When HfV$_{2}$C$_{2}$N [P3m1] is calculated with DFT-PBEsol, the B$_{0}$ is 288 GPa.
We ran DFT-PBEsol on Ba$_{2}$CaH$_{6}$ [Fm-3m] and found that its B$_{0}$ is 27 GPa.
We ran PET-OMAD-S (machine-learned potential) on Y$_{3}$Au$_{2}$ [Cmmm] and found that its B$_{0}$ is 61 GPa.
When In$_{2}$Al$_{4}$N$_{3}$Sb$_{3}$ [P3m1] is calculated with MACE-MPA-0 (machine-learned potential) (remark: doubtful: it relaxed to a cell whose proportions differ from the given one's by over 8%), the B$_{0}$ is 58 GPa.
We ran EAM (force field) on TiW$_{2}$Co [Imm2] and found that its B$_{0}$ is 214 GPa.
We ran MACE-MPA-0 (machine-learned potential) on LaTiAs$_{2}$ [R-3m] and found that its B$_{0}$ is 83 GPa.
We ran hybrid DFT (HSE06) on molybdenum diphosphide (MoP$_{2}$) [C2/m] and found that its B$_{0}$ is 204 GPa. In the lab, MoP2 (Cmc21) shows a bulk modulus of 238 GPa (equation-of-state fit to compression data).
When ScTi$_{2}$Al$_{4}$ [I4/mmm] is calculated with DFT-PBEsol, the B$_{0}$ is 104 GPa.
We ran DFT-PBEsol on InSi [Cmcm] and found that its B$_{0}$ is 60 GPa.
When fluorite-type strontium dichloride [Fm-3m] is calculated with PET-OMAD-S (machine-learned potential), the B$_{0}$ is 37 GPa. Measurements on SrCl2 (Fm-3m) find a bulk modulus of 36.2 GPa.
We ran DFT-PBEsol on Co$_{2}$CdGe$_{2}$ [P-3m1] and found that its B$_{0}$ is 131 GPa.
When ScCd$_{2}$ [P6/mmm] is calculated with BEEF-vdW, the B$_{0}$ is 58 GPa.
We ran DFT-PBEsol on Ag2InGaTe4 [I-42m] and found that its B$_{0}$ is 47 GPa.
We ran PET-OMAD-S (machine-learned potential) on HgGaS$_{2}$ [I4/mcm] and found that its B$_{0}$ is 42 GPa.
We ran DFT-PBEsol on Cs$_{2}$CaClI$_{3}$ [Immm] and found that its B$_{0}$ is 15 GPa.
When Mo$_{2}$NiSi$_{2}$ [P4/mbm] is calculated with DFT-PBEsol, the B$_{0}$ is 236 GPa.